Computed values

monoclinic potassium lutetium tungstate
functional: rev-vdW-DF2
compressional wave velocity vp: 4.46 km s⁻¹
transverse sound velocity vt: 2.22 km s⁻¹
Debye temperature (ΘD): 309 K
measured: Debye temperature 303 K (calorimetric, T^3 term of the low-temperature heat capacity)

demicheleite-(I) (bismuth sulfoiodide)
functional: BEEF-vdW
a: 9.024 Å
b-axis lattice constant: 4.245 Å
unit-cell parameter c: 11.168 Å
measured: a = 8.46, b = 4.14, c = 10.15 Å (diffraction, on the paper's own axes)

Pb4V2O4(Se2O5)(SeO3)4 in Fdd2, no. 43
functional: MS2
a: 12.273 Å
b-axis lattice constant: 25.111 Å
unit-cell parameter c: 13.122 Å
measured: a = 12.215, b = 25.029, c = 13.015 Å (296 K, diffraction, on the paper's own axes)

AlB2-type yttrium diboride
functional: revPBE
formation energy: -0.57 eV atom⁻¹

thenardite (Na2SO4) in Fddd
functional: PBEsol
a: 5.879 Å
b-axis lattice constant: 9.804 Å
unit-cell parameter c: 12.322 Å
measured: a = 5.86 Å (oF56, on the paper's own axes)

rock-salt calcium selenide in Fm-3m, no. 225
functional: r2SCAN0
volume per atom: 26.1 A^3/atom

cubic barium fluoride
functional: PBE
a: 6.248 Å
measured: a = 6.199 Å (fluorite)

orthoferrosilite (ferrous metasilicate)
functional: HSE06+D3
remark: D3 may have made this false
spin moment per Fe atom: 3.47 μ_B

Aurivillius-phase strontium bismuth niobate in Cmc2_1, no. 36, single point on the r2SCAN geometry
functional: PBE0
calculated minimum direct energy gap: 4.38 eV
measured: band gap 3.43 eV (powder, UV-visible absorption edge)

HfAu3 in Pmmn, no. 59
functional: OFR2
a: 4.790 Å
b-axis lattice constant: 6.025 Å
unit-cell parameter c: 4.885 Å

orthorhombic dimolybdenum carbide
functional: LAK
volume per atom: 12.7 A^3/atom

TbVO4 in I41/amd
functional: MS2
formation energy: -3.11 eV atom⁻¹

SrAuSi3 in I4mm, no. 107
functional: rVV10
formation energy: -0.29 eV atom⁻¹

C15 ScAl2
functional: RPBE
a: 7.648 Å
measured: a = 7.58 Å (powder XRD)

magnetite (Fe3O4) in Fd-3m
functional: PBEsol+U, on the crystal relaxed again in that, with a U of 3.5 eV on Fe
remark: the highest polar mode's
long-wavelength transverse optical (TO) phonon frequency: 647 cm^-1

LiSrBO3 in P21/c
functional: B3LYP
volume per atom: 12.1 A^3/atom
measured: volume 11.64 Å³/atom (diffraction)